compound & space group & case & functional & result & experiment \\
\hline
Mg2AsI & R3m & +3% biaxial strain in the (0001) plane & PET-OMAD-S (machine-learned potential) & lowest optical phonon at the zone centre (negative if imaginary) 37.54 cm⁻¹ & - \\
vacancy-ordered double perovskite cesium hexachlorostannate(IV) & - & +0.8% uniaxial strain along [001] & DFT (PBEsol) & lowest optical phonon at the zone centre (negative if imaginary) 45.22 cm⁻¹; mean electronic relative permittivity 2.967; long-wavelength refractive index (mean over directions) 1.723 & unstrained Cs2SnCl6 (Fm-3m): refractive index = 1.672 (powder, at 589 nm, grain immersion in white light) \\